DFT results

| Formula | Symmetry | System | measured | Theory | Remark | Result |
|---|---|---|---|---|---|---|
| cubic zinc telluride | - | +1.12% shear deformation between [110] and [001] | unstrained ZnTe (cubic, F-43m): band gap = 2.2 eV (298 K) | PBEsol | - | theoretical direct gap E_g,dir 1.222 eV |
| W2Nb2C3 | #12 | cell parameters taken from Ta2Nb2C3 | - | PBEsol+DMFT | - | largest paramagnetic-state d-shell local moment at long times 0.039 μB; largest instantaneous d-shell moment m_inst 1.681 μB; mass enhancement m*/m 1.036 |
| KRuBi2O6 | R3 | - | - | GAM | doubtful: so small a gap may close between the k-points | median photon energy of the optical transitions 3.094 eV |
| C9H8ClNO3 | #2 | P = 3 GPa | C9H8ClNO3 (P-1) at ambient pressure: volume = 10.76 Å³/atom (120 K, diffraction) | HSE06+D3 | - | average volume per atom 9.1 Å³ per atom |
| Hf5IrGa2 | #139 | - | - | MS-B86bl | - | average volume per atom 18.4 Å³ per atom |
| Mg4MnSTe4 | #82 | - | - | PBEsol | - | magnetic moment per atom 0.50 Bohr magnetons per atom |
| Fe2As2N3Br3 | #1 | cell parameters taken from Fe2P2N3Br3 | - | HSE06 | - | theoretical direct gap E_g,dir 1.938 eV; directional harmonic mean hole mass ⟨1/m_h*⟩⁻¹ 0.879 m_e; maximum spin magnetic moment on a single atom 3.819 μB |
| PtCo2Ge2 | P4/mbm | - | - | MACE-MPA-0 (machine-learned potential) | - | formation energy per atom -0.16 eV/atom |
| La2Y3ScO9 | P3m1 | - | - | LDA | - | theoretical direct gap E_g,dir 3.287 eV |
| Hf2TiTe6 | #12 | -1% (100) biaxial strain | - | rev-vdW-DF2 | - | average volume per atom 29.4 Å³ per atom |
| HfAu4 | #87 | cell parameters taken from TiAu4 | - | r2SCAN | - | density of states within about 0.2 eV of the Fermi energy 0.244 states/eV per atom |
| GaAlTe3 | #36 | - | - | r2SCAN+D3(BJ) | - | absorption edge at α = 10 μm⁻¹ 2.182 eV; reflectivity R(λ = 589 nm) 35.30 %; optical constant n at 589 nm 3.887; optical constant k at λ = 589 nm 0.382; optical constant n at 193 nm 1.466; optical constant k at λ = 193 nm 2.537 |
| Sn3CdS4 | P-43m | - | - | r2SCAN+rVV10 | doubtful: the gap is so narrow that the bands may be inverted | electron effective mass 0.34 m_e |
| AgGe2Te3 | C2/c | +2% biaxial strain in the (010) plane | - | PBEsol | - | density of states within about 0.4 eV of the Fermi energy 0.439 states/eV per atom; energy relative to the unstrained structure 5.863 meV/atom; average in-plane normal stress (+ tensile, − compressive) 1.911 GPa |
| Pb4Bi2O | #139 | - | - | MACE-MPA-0 (machine-learned potential) | - | softest optical mode frequency at q = 0 (negative if unstable) -141.4 1/cm |
| L12 Ni3Fe | #221 | - | ordered moment = 2.97 μB (for Fe, neutron diffraction) | rMS-RPBEl | - | density of states within about 0.2 eV of the Fermi energy 0.639 states/eV per atom; mean carrier speed at the Fermi energy 3.769 10⁵ m/s; spin polarization P close to the Fermi level -58.45 %; maximum spin magnetic moment on a single atom 3.064 μB |
| Cu5Ag4 | I4/m | - | - | SevenNet-l3i5 (machine-learned potential) | - | softest optical mode frequency at q = 0 (negative if unstable) -36.29 1/cm |
| MgSc2Se2Te2 | #5 | - | - | PET-MAD-S 1.6 (machine-learned potential) | - | formation energy per atom -1.36 eV/atom |
| CoCu2O3 | #65 | - | - | PBEsol | not the ground state; doubtful | spin polarization P close to the Fermi level -19.45 % |
| Co7Ag | #42 | +3% (001) biaxial strain, out-of-plane dimension fixed | - | PBEsol | - | magnetic moment per atom 1.44 Bohr magnetons per atom |
| β-SnSe | Cmcm | - | SnSe (Pnma): shear modulus = 9.7 GPa (ultrasonic pulse echo); SnSe (α, Pnma): Young's modulus = 39 GPa, Poisson's ratio = 0.22 | LDA | - | VRH shear modulus G 20.58 GPa; VRH-averaged elastic modulus E 54.03 GPa; isotropic Poisson ratio (VRH) 0.312 |
| Tm2O2Te | #164 | - | - | SCAN+rVV10 | - | density of states within about 0.2 eV of the Fermi energy 1.022 states/eV per atom; spin polarization P close to the Fermi level -87.69 %; maximum spin magnetic moment on a single atom 1.774 μB |
| BAl3P4 | Amm2 | - | - | r2SCAN | doubtful | electron effective mass 0.52 m_e |
| Rb2I3BrF2 | #107 | cell parameters taken from Cs2I3BrF2 | - | PBEsol | - | stiffness matrix element C11 7.28 GPa; stiffness matrix element C12 7.53 GPa; stiffness matrix element C13 2.79 GPa; stiffness matrix element C33 50.49 GPa; stiffness matrix element C44 -1.67 GPa |